Calculated properties

Crystal & Symmetry & Case & observed & Functional & Remark & Result \\
\hline
ordered Li₃Sb₀.₅As₀.₅ & P4/nmm & superlattice, 2/2 stacking & - & PET-OMAD-S (machine-learned potential) & - & cell volume per atom 16 Å³ per atom \\
Ca₃Se₂Te & P3̄m1 & - & - & WC & - & reciprocal of the direction-averaged inverse hole effective mass 0.398 m_e \\
Cu₂InBSe₄ & I4̄ & - & - & r2SCAN meta-GGA & - & CBM effective mass 0.11 m_e \\
BaNb2O6 & C2/m & -2.4% uniaxial strain along [001], other dimensions held & unstrained BaNb2O6 (C2221): band gap 3.84 eV (powder, diffuse reflectance) & HSE06 hybrid DFT & - & theoretical minimum vertical band gap 5.154 eV; strain energy per atom 4.221 meV per atom; uniaxial stress σ (positive in tension) -3.760 GPa \\
ordered MgSe₀.₅Te₀.₅ & P3m1 & - & - & DFT-LDA & - & formation enthalpy -1.0 eV per atom \\
MgAgGaSe₃ & Cm & - & - & GW (G0W0 from HSE06) & - & theoretical minimum vertical band gap 1.776 eV \\
Sr₃Zn₂P₄ & C2/m & - & - & HSE06 hybrid DFT & - & cell volume per atom 23 Å³ per atom \\
Zr₂P₂O & C2/m & -3% biaxial strain in (100), no Poisson relaxation & - & r2SCAN meta-GGA & without LO-TO splitting & top zone-centre optical mode 623 cm⁻¹ \\
SrPtSn₂Si & I4mm & at the lattice parameters of BaPtSn₂Si & - & HSE06 hybrid DFT & - & minimum optical phonon frequency ω_min at the Γ point (imaginary modes negative) 79.93 cm⁻¹ \\
Ba₄SbTe₂Cl & I4/mmm & - & - & PET-MAD-S 1.6 (machine-learned potential) & - & cell volume per atom 42 Å³ per atom \\
tantalum(IV) telluride (TaTe₂) & P6₃/mmc & at the lattice parameters of VTe₂ & - & vdW-DF2 & - & minimum optical phonon frequency ω_min at the Γ point (imaginary modes negative) 16.63 cm⁻¹ \\
SnPbSi & P3̄m1 & - & - & DFT (PBEsol) & - & cell volume per atom 31 Å³ per atom \\
Cd₄SeSPo₂ & I4̄ & - & - & HSE06 hybrid DFT & - & theoretical E_gap 0.7 eV \\
LiAsN2 & I-42d & - & - & r2SCAN meta-GGA & - & theoretical minimum vertical band gap 4.111 eV \\
Pb₃CdS₂Se₂ & R3̄m & - & - & DFT-LDA & - & formation enthalpy -0.5 eV per atom \\
RbIF & I4/mmm & - & - & r2SCAN meta-GGA & - & minimum optical phonon frequency ω_min at the Γ point (imaginary modes negative) 36.49 cm⁻¹ \\
In₄Se₃S₂ & C2/m & - & - & r2SCAN meta-GGA & - & minimum optical phonon frequency ω_min at the Γ point (imaginary modes negative) 56.38 cm⁻¹ \\
CoNi₇ & Fm3̄m & - & - & AM05 & - & density of states within about 0.2 eV of the Fermi energy 1.539 states/eV per atom; spin polarisation of the electronic states near the Fermi level -81.08 %; highest spin magnetic moment among all atomic sites 1.766 μB \\
HPbSeCl & C2/m & - & - & r2SCAN+rVV10 & - & formation enthalpy -0.7 eV per atom \\
YRuSi & P6̄m2 & - & - & r2SCAN+SOC & - & formation enthalpy -0.7 eV per atom \\
HgZnSeTe & P3m1 & - & - & Stillinger-Weber (force field) & - & modulus of rigidity (Hill average) 18.22 GPa; VRH Young's modulus 49.05 GPa; elastic stiffness constant C11 76.08 GPa; elastic stiffness constant C12 41.13 GPa; elastic stiffness constant C13 39.18 GPa; elastic stiffness constant C33 86.56 GPa \\
BaCu₂Al & R3̄m & ε_[0001] = +2.25%, uniaxial & - & r2SCAN meta-GGA & - & cell parameter a 4.291 Å; c-axis length 17.59 Å; density 5.177 g cm⁻³; nearest-neighbor distance averaged over all atoms 2.680 Å; minimum first-shell distance around Al 2.496 Å; maximum distance from Al to its first-shell neighbors 2.496 Å \\
MgY₂F₈ & C2/m & - & - & HSE06 hybrid DFT & - & theoretical E_gap 9.6 eV \\
Mg4SSe3 & Pm-3m & -0.8% uniaxial strain along [110] & - & DSH & - & theoretical minimum vertical band gap 3.056 eV \\